When WMo2N3 [P4/mmm] is calculated with r2SCAN, the mean atomic volume is 11.4 A^3/atom.

When α-germanium nitride is calculated with HSE06, the mean atomic volume is 12.4 A^3/atom.

We ran HSEsol on Ba6Zn6ZrS14 [I4/mcm] and found that its mean atomic volume is 23.8 A^3/atom.

We ran r2SCAN on ordered In0.2Al0.8N [I-4] and found that its mean atomic volume is 11.3 A^3/atom.

We ran r2SCAN on RuTaO5 [P2/c] and found that its mean atomic volume is 11.3 A^3/atom.

When V2W3O12 [Pbcn] is calculated with r2SCAN, the mean atomic volume is 16.8 A^3/atom.

When SrCu2O2 [I41/amd] is calculated with r2SCAN, the mean atomic volume is 14.6 A^3/atom.

When ZnInAsTe [R3m] is calculated with r2SCAN+rVV10, the mean atomic volume is 28.2 A^3/atom.

When MgZnAs4 [F222] is calculated with r2SCAN, the mean atomic volume is 22.7 A^3/atom.

When RbTi3N4 [P21/c] is calculated with r2SCAN, the mean atomic volume is 16.1 A^3/atom.

We ran r2SCAN+rVV10 on Co2PdTa4Se12 [C2/m] and found that its mean atomic volume is 21.4 A^3/atom.

When MnCo5Ga6 [Immm] is calculated with r2SCAN, the mean atomic volume is 12.1 A^3/atom.

We ran r2SCAN+U on KNi2TiO3(AsO4) [R-3] and found that its mean atomic volume is 12.8 A^3/atom.

We ran r2SCAN on Be4BCl3F8 [Amm2] and found that its mean atomic volume is 16.8 A^3/atom.

When PbCu16Hg8Si7Te32 [P-42m] is calculated with HSEsol, the mean atomic volume is 27.8 A^3/atom.

When PoTe2 [Pnnm] is calculated with r2SCAN+rVV10, the mean atomic volume is 39.2 A^3/atom.

We ran r2SCAN on Hg8Ir8O27 [P-4m2] and found that its mean atomic volume is 12.3 A^3/atom.

When Tb4Ga13 [P4/mmm] is calculated with r2SCAN, the mean atomic volume is 19.2 A^3/atom.

When Ca15PdO16 [P42/mmc] is calculated with r2SCAN0, the mean atomic volume is 12.5 A^3/atom.

When Bi23RuO37 [P1] is calculated with r2SCAN, the mean atomic volume is 16.9 A^3/atom.

We ran HSE06+D3 on WBS3 [R3m] and found that its mean atomic volume is 15.3 A^3/atom.

We ran r2SCAN on CaFeO2 [R-3m] and found that its mean atomic volume is 11.6 A^3/atom. In the lab, CaFeO2 (P4/mmm) shows a volume of 12.69 Å³/atom (diffraction).

When Nd2Ni2In [P4/mbm] is calculated with r2SCAN, the mean atomic volume is 21.5 A^3/atom.

We ran HSEsol on TlAg16Al7B8Se32 [P-4] and found that its mean atomic volume is 21.4 A^3/atom.